calcium telluride (CaTe) (space group #166) was studied in r²SCAN+D3(BJ), where its atomic volume equals 42.9 Å³/atom. Experiment gives CaTe (Fm-3m) a volume of 31.93 Å³/atom (diffraction).
CsRbO8BrCl (space group R3m) was studied in vdW-DF, where its atomic volume equals 19.7 Å³/atom.
Within GGA-PBEsol, Al3BN4 (space group #160) is found to have an atomic volume of 9.4 Å³/atom.
Within GGA-PBEsol, Co4CuAg (space group #123) is found to have an atomic volume of 11.7 Å³/atom.
Sn2Si4GeC (space group #6) (at 6 GPa) was studied in PET-OMat-S (machine-learned potential), where its atomic volume equals 19.9 Å³/atom.
Within SOGGA, Hf3FeIr2 (space group P4/mmm) (+2.4% biaxial strain in the (001) plane) is found to have an atomic volume of 16.7 Å³/atom.
Within MACE-MPA-0 (machine-learned potential), Na2Li2ZrS2O2 (space group #12) is found to have an atomic volume of 15.4 Å³/atom.
Mg2Pb2SSe3 (space group P3m1) was studied in MACE-MPA-0 (machine-learned potential), where its atomic volume equals 32.3 Å³/atom.